compound; symmetry; system; method; remark; result; measured
trigonal Ca₂Al₂S₂Se₃; P3̄m1; -; HSE06+D3; without LO-TO splitting; highest Γ-point phonon frequency 582 cm⁻¹; -
tetragonal NbAuAl₂; P4/mmm; -; r2SCAN; -; volume 16.1 Å³ per atom; -
4H-SiC; P63mc; at 2.5 GPa; PBEsol; -; volume 10.2 Å³ per atom; SiC (51-layer polytype, R3m) at ambient pressure: volume = 10.34 Å³/atom (diffraction)
SnSi7; Cm; +1.6% biaxial strain in the (001) plane, other dimensions held; B3PW91; -; computed bandgap 1.33 eV; -
cubic ZnTiF₆; Fm3̄m; -; LDA; -; computed bandgap 4.34 eV; -
CaIn2Cl4; C2/m; -; r2SCAN+rVV10; -; lowest ω_opt(Γ) (< 0 if imaginary) 25.47 cm⁻¹; -
MoSi2C3; P3m1; -; PBEsol; -; "single-crystal elastic constant C33 474.5 GPa; single-crystal elastic constant C44 96.11 GPa; VRH Poisson's ratio 0.265; longitudinal wave velocity of the polycrystalline aggregate 9.131 km/s; polycrystalline shear wave velocity 5.165 km/s; Debye temperature Θ_D from the average sound velocity 767.0 K"; -
cubic ScAgZn₂; F4̄3m; -; PBEsol; -; "single-crystal elastic constant C44 52.14 GPa; directionally averaged bare plasma frequency 5.045 eV; directionally averaged resistivity–mean free path product 12.74 10⁻¹⁶ Ω m²; VRH Poisson's ratio 0.366; longitudinal wave velocity of the polycrystalline aggregate 4.327 km/s; polycrystalline shear wave velocity 1.988 km/s"; -
TiHfSi2; Pmc21; -; TPSS; -; average DOS within approximately ±0.2 eV of the Fermi level 0.271 states/eV per atom; -
PdNi2Al; P4/mmm; at 5 GPa; r2SCAN; -; "cell parameter a 3.592 Å; lattice parameter c 3.692 Å; calculated density 8.742 g/cc; ⟨d_NN⟩ 2.540 Å; shortest Pd–X distance (X in the first shell) 2.540 Å; distance from palladium to the furthest atom in its first coordination sphere 2.576 Å"; -
monoclinic ordered Sn₀.₂₅Si₀.₃₇₅Ge₀.₃₇₅; Cm; -; PET-OMat-S (machine-learned potential); -; "longitudinal wave velocity of the polycrystalline aggregate 4.942 km/s; polycrystalline shear wave velocity 2.947 km/s; Debye temperature Θ_D from the average sound velocity 331.0 K"; -
YAgAs; P63/mmc; -; PET-OMAD-S (machine-learned potential); -; formation energy from the elements -0.73 eV per atom; -
tetragonal CsKNaLuF₆; I4̄; -; HSE06; -; highest Γ-point phonon frequency of the simulation cell 480.1 cm⁻¹; -
cubic Be₂Si; Fm3̄m; -; LDA; -; formation energy from the elements 0.23 eV per atom; -
trigonal InAl₂P₃; P3m1; -; r2SCAN; -; volume 22.1 Å³ per atom; -
Al2B4N5As; R3; -; PBEsol; -; bulk modulus 201 GPa; -
tetragonal AuInGa₂; P4/mmm; same cell size and shape as AuInSn₂; PET-OMat-S (machine-learned potential); without LO-TO splitting; highest Γ-point phonon frequency 112 cm⁻¹; -
tetragonal In₂Au₄AsBi; I4/mmm; -; HISS; doubtful: it relaxed to a cell whose proportions differ from the given one's by over 8%; computed bandgap 0.00 eV; -
tetragonal FrNa₂AsO₄; I4̄2m; -; r2SCAN+D3(BJ); -; conduction-band effective mass 0.38 mₑ; -
trigonal Ga₂Al₂N₃P; P3m1; ε_biax = +1.6% in the (0001) plane; HSE06; without LO-TO splitting; highest Γ-point phonon frequency 753 cm⁻¹; -
rhombohedral YHgNS; R3̄m; -; r2SCAN; -; orientationally averaged effective hole mass (harmonic average) 0.302 mₑ; -
hexagonal YPd₂Al₃; P6/mmm; -; PBEsol; -; bulk modulus 124 GPa; -
tetragonal Ba₃VSe₅; I4/mcm; -; r2SCAN; -; largest on-site spin moment 1.035 μB; -
chalcopyrite ZnSnN₂; I4̄2d; under biaxial strain of +1% in the (001) plane, other dimensions fixed; PBEsol; without LO-TO splitting; highest Γ-point phonon frequency 625 cm⁻¹; -